DFT results

ordered W₀.₆Mo₀.₄Cl₃ [R3̄, no. 148] was studied in r²SCAN linear response, where its magnon bandwidth by linear response equals 121 meV, its Curie-Weiss temperature by linear response equals -486 K and its magnon speed by linear response equals 31.5 km/s. Within r²SCAN+rVV10, Cm₃O₂Cl₅ [P2₁/m, no. 11] is found to have a density of 7.77 g/cm³, an energy above competing phases of 55 meV/atom and a cohesive energy of 5.47 eV/atom. Cs3Al2TaO7 [P63/mmc] was studied in r²SCAN, where its net moment equals 0.00 μB/atom. Within r²SCAN+U fit to orders, Monte Carlo, rhombohedral BiFeO3 [R3c] is found to have a Néel temperature by the fit to orders of 546 K. In experiments on it, the Néel temperature is 380 °C. Within HSE06, AlCs₃H₄I₂ [C2, no. 5] is found to have a calculated band gap of 5.07 eV. Ge₄LiTc [I4/mcm, no. 140] (nonmagnetic calculation) was studied in r²SCAN, where its calculated band gap equals 0.00 eV. Within r²SCAN, LuOsB4 [Cmmm] (no spin) is found to have a volume of 9.9 Å³/atom. Within r²SCAN, FeKP [P4/nmm, no. 129] (nonmagnetic calculation) is found to have a volume of 25.0 Å³/atom. Fe5O4(BO3)2 [P1] was studied in r²SCAN+U, where its net moment equals 0.24 μB/atom. CsF₃Sr [R3̄c, no. 167] was studied in r²SCAN, where its calculated band gap equals 7.27 eV. Within r²SCAN+rVV10, K2Hg3Ge2S8 [C2] is found to have a volume of 25.6 Å³/atom. In experiments on it, the volume is 25.76 Å³/atom (293 K, diffraction). BaSrHg2O4 [R-3m] was studied in G₀W₀@r²SCAN, where its calculated excess of the least direct gap over the band gap by G0W0, before the exciton equals 0.00 eV. Within r²SCAN, LiSi2N3 [Cc] is found to have a net moment of 0.00 μB/atom. Within r²SCAN+U, VWO5 [P4/n] is found to have an energy of formation of -2.27 eV/atom. Within HSE06, Cu₂Rb₂Se₄Ti [P222, no. 16] is found to have a calculated least direct gap of 2.34 eV. C₂MnO₆Zn [R3̄, no. 148] was studied in r²SCAN+U, where its energy of formation equals -1.76 eV/atom.